| Formula | Symmetry | Theory | Remark | Result | observed |
|---|---|---|---|---|---|
| Ge1 P1 Sb1 Zn1 | Cm | DFT (r2SCAN) | doubtful: the gap is so narrow that the bands may be crossed or inverted | calculated E_gap 0.05 eV | - |
| Ruddlesden-Popper Sr2TiO4 | I4/mmm | DFT (r2SCAN) | - | mean atomic volume 13.7 Å³/atom | volume 13.58 Å³/atom (diffraction) |